Computed values

Compound, Space group, System, Functional, Remark, Result, experiment
orthorhombic Al2O3, Pbcn, "Mo(Al), with 6.25% molybdenum", DD-r2SCANH, "doubtful: differences from other cells or methods may come from unequal k-meshes, smearings or other settings", maximum site-projected spin moment 1.877 Bohr magnetons, -
rhombohedral SnMnTl2Cl6(10-10) slab, R-3, 8.6 Å thick layer, r²SCAN, not the ground state, maximum site-projected spin moment 4.453 Bohr magnetons, -
monoclinic CoMgF5, C2/c, -, r²SCAN, not the ground state, maximum site-projected spin moment 3.186 Bohr magnetons, -
tetragonal CoHgC4N4S4, I-4, -, r2SCAN+rVV10, doubtful: it relaxed to a cell whose proportions differ from the given one's by over 8%, maximum site-projected spin moment 2.488 Bohr magnetons, -
monoclinic FeNa3SiCO7, P21/m, -, HSE, not the ground state, maximum site-projected spin moment 3.941 Bohr magnetons, -
tetragonal Rh2CoZrTi2, I4mm, -, r²SCAN, doubtful, maximum site-projected spin moment 1.365 Bohr magnetons, -
orthorhombic Sb2SeTe2, Pnma, "Sb(Se)^×, 40-atom simulation cell", HSE, -, maximum site-projected spin moment 0.382 Bohr magnetons, -
trigonal SrH2S2, P-3m1, "V(H)^×, 45-atom simulation cell", HSE06+D3(BJ), "doubtful: differences from other cells or methods may come from unequal k-meshes, smearings or other settings", maximum site-projected spin moment 0.786 Bohr magnetons, -
rhombohedral MoVF6(10-10) slab, R-3, 7.4 Å thick layer, HSE, -, maximum site-projected spin moment 1.992 Bohr magnetons, -
delafossite AlCuO2, R-3m, "W(Al), 1/13 substitution", r²SCAN, doubtful: two programs disagree under PBEsol, maximum site-projected spin moment 1.611 Bohr magnetons, -
RbMoPO5Cl, P4/nmm, -, PBEsol+SOC, -, maximum site-projected spin moment 0.829 Bohr magnetons; maximum absolute site-resolved orbital moment m_orb 0.043 Bohr magnetons, "ordered moment 0.53 μB (for Mo, at 1.5 K, by neutron diffraction, on a powder)"
rhombohedral CoMgO3(0001) slab, R-3, 18.0 Å thick layer, vdW-DF, -, maximum site-projected spin moment 0.746 Bohr magnetons, -
monoclinic TbH2O2Cl, P21/m, -, HSE03, not the ground state, maximum site-projected spin moment 5.892 Bohr magnetons, -
trigonal VMnRbCl6(11-20) slab, P312, 6.3 Å thick layer, HSE, -, maximum site-projected spin moment 4.453 Bohr magnetons, -
tetragonal RuCs4O4(100) slab, I4/m, 8.5 Å thick layer, GGA-PBEsol, not the ground state, maximum site-projected spin moment 1.011 Bohr magnetons, -
trigonal Sn2ZrSe6, P-3m1, "P(Se) (site 3 of 3), 1/24 substitution", r2SCAN+rVV10, -, maximum site-projected spin moment 0.177 Bohr magnetons, -
hexagonal Cd3S2Te, P63mc, "Cd(Te)^×, 48-atom simulation cell", WC, -, maximum site-projected spin moment 0.000 Bohr magnetons, -
trigonal MnScCsBr6(11-20) slab, P312, 6.8 Å thick layer, HISS, -, maximum site-projected spin moment 4.564 Bohr magnetons, -
tetragonal PbTiO4, I41md, "V(Ti)^×, 24-atom simulation cell", DD-RSH-CAM, -, maximum site-projected spin moment 0.725 Bohr magnetons, -
LiNbO3-type ZnGeO3, -, "Re(Ge), 1/8 substitution", r2SCAN+D3(BJ)-ATM, "doubtful: differences from other cells or methods may come from unequal k-meshes, smearings or other settings", maximum site-projected spin moment 1.685 Bohr magnetons, -
MnCl2Br2, P-1, -, GAM, -, maximum site-projected spin moment 3.417 Bohr magnetons, -
rhombohedral PrKS2, R-3m, -, r2SCAN+SOC, -, maximum site-projected spin moment 1.842 Bohr magnetons; maximum absolute site-resolved orbital moment m_orb 0.385 Bohr magnetons, -
triclinic V2CuF12, P-1, "atomically thin sheet, 1L", r2SCAN+D3(BJ), -, maximum site-projected spin moment 0.795 Bohr magnetons, -
TiGaF5, C2/c, "Sc substituting for Ti, 1 in 4", HSE, "doubtful: differences from other cells or methods may come from unequal k-meshes, smearings or other settings", maximum site-projected spin moment 0.486 Bohr magnetons, -